Simulation summary

## cubic PuTl$_3$ (Pm-3m)
r2SCAN meta-GGA results
remark: doubtful
G$_H$: 15.42 GPa
Young's modulus (Voigt–Reuss–Hill average): 41.71 GPa
Poisson's ratio (Hill): 0.353
polycrystalline longitudinal sound velocity: 2.274 km s⁻¹
v$_t$ (polycrystal): 1.084 km s⁻¹
Debye temperature Θ$_D$ from the average sound velocity: 120.8 K

## orthorhombic Ag$_2$In$_3$Bi (Fmm2)
HSE06 hybrid DFT results
E$_{form}$: -0.02 eV/atom

## cubic IrRhZnAl (P-43m)
rev-vdW-DF2 results
D(E) averaged from about 0.4 eV below to about 0.4 eV above E$_F$: 0.308 states/eV per atom

## cubic TiIrCuIn (F-43m)
DFT (PBEsol) results
volume: 15.3 A^3/atom

## TiRh (P4/mmm), +1.5% shear strain between [100] and [001]
HSE06 hybrid DFT results
calculated E$_{gap}$: 0.00 eV
expt.: unstrained TiRh (phase not stated): band gap = 0 eV (a metal, no gap)

## cubic MnCu$_3$Te$_4$ (P-43m)
DFT-LDA results
volume: 22.8 A^3/atom

## monoclinic HfNi$_3$Si$_4$ (Pm)
r2SCAN meta-GGA results
calculated E$_{gap}$: 0.00 eV

## cubic LiVPtHg (F-43m), on the lattice of LiVPtZn
HSE06 hybrid DFT results
Poisson's ratio (Hill): 0.409

## cubic Be$_4$FePb (F-43m)
r2SCAN meta-GGA results
ρ$_{calc}$: 7.788 g/cc
mean nearest-neighbour distance: 2.338 angstrom
a: 6.342 angstrom
average Pb-site bond length (16 nearest neighbors): 2.663 angstrom

## wurtzite ZnO, +2.4% biaxial strain in the (10-10) plane, other dimensions held
r2SCAN meta-GGA results
m$_e$*: 0.18 m_0
expt.: unstrained ZnO (wurtzite, P63mc): electron mass = 0.27 m_e

## monoclinic C$_{10}$H$_{16}$N$_4$O$_4$ (P2$_1$/c), at 2 GPa
HSE06+D3(BJ) results
remark: without LO-TO splitting
highest optical phonon frequency at Γ: 3284 1/cm

## orthorhombic Hf$_2$ZrVN$_4$ (Pmmm)
DFT-LDA results
magnetization M: 0.08 μB per atom

## hexagonal MgZrAu (P-62m)
HSE06 hybrid DFT results
lowest zone-center optical phonon frequency (negative if imaginary): 75.27 1/cm

## trigonal Hf$_2$SnS$_5$Te (P3m1)
rev-vdW-DF2 results
D(E) averaged from about 0.2 eV below to about 0.2 eV above E$_F$: 0.153 states/eV per atom

## orthorhombic Sc$_2$SbSe (Pmmn)
PET-OMAD-S (machine-learned potential) results
bulk modulus B$_0$: 75 GPa

## orthorhombic Ca$_3$In (Cmcm)
r2SCAN meta-GGA results
D(E) averaged from about 0.2 eV below to about 0.2 eV above E$_F$: 0.802 states/eV per atom

## cubic MnSTe (F-43m)
HSE06 hybrid DFT results
remark: without LO-TO splitting
highest optical phonon frequency at Γ: 503 1/cm

## orthorhombic HfPdSi (Pnma), -1.5% biaxial strain in the (001) plane
PET-MAD-S 1.6 (machine-learned potential) results
elastic strain energy: 7.128 meV atom⁻¹
⟨σ$_∥$⟩ (tension positive): -4.870 GPa

## rhombohedral Sc$_4$NiPt$_2$Au (R-3m)
DFT (PBEsol) results
volume: 17.3 A^3/atom

## Ge3SiC2 (Cm), at 2.5 GPa
HSE06 hybrid DFT results
D(E) averaged from about 0.2 eV below to about 0.2 eV above E$_F$: 0.032 states/eV per atom

## monoclinic GeCl$_2$Br$_2$ (C2/c), at 1.5 GPa
HSE06+D3 results
volume: 29.4 A^3/atom

## monoclinic Ag$_2$GeS$_3$ (Cc), +3% biaxial strain in the (001) plane, other dimensions held
HSE06 hybrid DFT results
calculated min. direct gap: 1.292 eV
expt.: unstrained Ag2GeS3 (Cmc21): smallest direct gap = 2.13 eV (powder, UV-vis diffuse reflectance)

## monoclinic CrTa$_4$VB$_6$ (P2/m)
DFT (PBEsol) results
volume: 11.0 A^3/atom

## UCdO4 (Cmmm), +1.6% uniaxial strain along [001]
r2SCAN meta-GGA results
calculated E$_{gap}$: 2.20 eV

## tetragonal PdAl$_6$ (P4/mmm)
SOGGA results
D(E) averaged from about 0.2 eV below to about 0.2 eV above E$_F$: 0.414 states/eV per atom

## tetragonal GeSnTe$_2$ (P4/mmm)
HLE17 results
reflectivity at 589 nm: 68.63 %
real part of the complex refractive index at 589 nm: 3.975
Im(ñ) at 589 nm: 5.093
real part of the complex refractive index at 193 nm: 1.426
Im(ñ) at 193 nm: 0.860

## Hg5ZnS2Te4 (P3m1), +2% uniaxial strain along [1-100], other dimensions held
DFT-LDA results
calculated E$_{gap}$: 0.00 eV

## monoclinic AuTlI$_4$ (C2/m), at 2 GPa
r2SCAN meta-GGA results
longest I bond length in the first coordination shell: 2.649 angstrom
relative volume change: -12.09 %

## Ba2CoPtN (P4/mmm), at 4 GPa
DFT-LDA results
maximum local spin moment: 0.610 μ_B

## monoclinic AuAg$_2$Sb$_4$ (C2/m)
HSE12s results
calculated E$_{gap}$: 0.00 eV

## Co5Cu3 (R-3m), +0.75% biaxial strain in the (0001) plane
DFT (PBEsol) results
D(E) averaged from about 0.2 eV below to about 0.2 eV above E$_F$: 1.055 states/eV per atom
spin polarization ratio near the Fermi energy: -71.07 %
maximum local spin moment: 1.717 μ_B
elastic strain energy: 1.056 meV atom⁻¹
⟨σ$_∥$⟩ (tension positive): 3.314 GPa

## Ta2NbN3 (P-6)
TPSS results
volume: 11.5 A^3/atom